Simulation summary

MgCrAs (Amm2) / r²SCAN+DMFT at 600 K with a fixed double counting, paramagnetic / DMFT gap in the paramagnetic phase 0.0 eV / instantaneous local moment from dynamical mean-field theory 4.288 Bohr magnetons / long-time local moment from DMFT 4.19 Bohr magnetons
ScTi2N (Cmmm) / r²SCAN+DMFT at 600 K with a fixed double counting, paramagnetic / DMFT gap in the paramagnetic phase 0.0 eV / DMFT quasiparticle mass enhancement m*/m_b 1.10 / γ_DMFT per f.u. 9.4 mJ/(mol K²) / maximum instantaneous local moment along a single axis (DMFT) 1.56 Bohr magnetons / largest long-lived local moment along one axis in paramagnetic DMFT 0.10 Bohr magnetons
Fe2VSi (Fm-3m) / PBEsol+DMFT at 600 K with a fixed double counting, paramagnetic / DMFT gap in the paramagnetic phase 0.0 eV / DMFT quasiparticle mass enhancement m*/m_b 1.86 / γ_DMFT per f.u. 24.0 mJ/(mol K²) / maximum instantaneous local moment along a single axis (DMFT) 1.76 Bohr magnetons / long-time local moment from DMFT 0.59 Bohr magnetons
TaNi2Te3 (P21/m) / PBEsol+DMFT at 600 K with a fixed double counting, paramagnetic / DMFT gap in the paramagnetic phase 0.0 eV / DMFT quasiparticle mass enhancement m*/m_b 1.30 / γ_DMFT per f.u. 6.7 mJ/(mol K²) / maximum instantaneous local moment along a single axis (DMFT) 0.99 Bohr magnetons / largest long-lived local moment along one axis in paramagnetic DMFT 0.10 Bohr magnetons
Mn5Ga3 (Cmmm) / r²SCAN+DMFT at 600 K with a fixed double counting, paramagnetic / DMFT gap in the paramagnetic phase 0.0 eV / maximum instantaneous local moment along a single axis (DMFT) 3.30 Bohr magnetons / largest long-lived local moment along one axis in paramagnetic DMFT 2.97 Bohr magnetons
C14 TiMn2 / r²SCAN+DMFT at 600 K with a fixed double counting, paramagnetic / DMFT gap in the paramagnetic phase 0.0 eV / maximum instantaneous local moment along a single axis (DMFT) 2.16 Bohr magnetons / largest long-lived local moment along one axis in paramagnetic DMFT 0.70 Bohr magnetons
1T-CrSe2, double counting: fixed, kelvin: 600 / r²SCAN+DMFT at 600 K with a fixed double counting, paramagnetic / DMFT gap in the paramagnetic phase 0.0 eV / largest long-lived local moment along one axis in paramagnetic DMFT 2.68 Bohr magnetons / maximum instantaneous local moment along a single axis (DMFT) 3.05 Bohr magnetons; vs experiment: CrSe2 (1H (trigonal prismatic) monolayer, P63/mmc): band gap 0.75 eV (monolayer, film, nanostructure, scanning tunneling spectroscopy)
Fe6AlGe (P4/mmm), double counting: fixed, bands: pbesol, kelvin: 600 / PBEsol+DMFT at 600 K with a fixed double counting, paramagnetic / DMFT gap in the paramagnetic phase 0.0 eV / largest long-lived local moment along one axis in paramagnetic DMFT 2.26 Bohr magnetons / maximum instantaneous local moment along a single axis (DMFT) 2.57 Bohr magnetons
Ti2Si (I4/mcm) / r²SCAN+DMFT at 600 K with a fixed double counting, paramagnetic / DMFT gap in the paramagnetic phase 0.0 eV / DMFT quasiparticle mass enhancement m*/m_b 1.16 / γ_DMFT per f.u. 3.4 mJ/(mol K²) / maximum instantaneous local moment along a single axis (DMFT) 1.62 Bohr magnetons / largest long-lived local moment along one axis in paramagnetic DMFT 0.06 Bohr magnetons
Zr5NbC6 (C2/m) / r²SCAN+DMFT at 600 K with a fixed double counting, paramagnetic / DMFT gap in the paramagnetic phase 0.0 eV / DMFT quasiparticle mass enhancement m*/m_b 1.01 / γ_DMFT per f.u. 5.6 mJ/(mol K²) / maximum instantaneous local moment along a single axis (DMFT) 1.63 Bohr magnetons / largest long-lived local moment along one axis in paramagnetic DMFT 0.06 Bohr magnetons
NiRh2S4 (C2/m), j: 0.0, double counting: fixed, bands: pbesol, kelvin: 600 / PBEsol+DMFT at 600 K with J = 0 eV and a fixed double counting, paramagnetic / DMFT gap in the paramagnetic phase 0.0 eV / DMFT quasiparticle mass enhancement m*/m_b 1.54 / γ_DMFT per f.u. 16.3 mJ/(mol K²) / largest long-lived local moment along one axis in paramagnetic DMFT 0.33 Bohr magnetons / maximum instantaneous local moment along a single axis (DMFT) 1.14 Bohr magnetons
FeCo3Al2 (P-3m1), double counting: fixed, bands: pbesol, kelvin: 600 / PBEsol+DMFT at 600 K with a fixed double counting, paramagnetic / DMFT gap in the paramagnetic phase 0.0 eV / largest long-lived local moment along one axis in paramagnetic DMFT 2.50 Bohr magnetons / maximum instantaneous local moment along a single axis (DMFT) 2.75 Bohr magnetons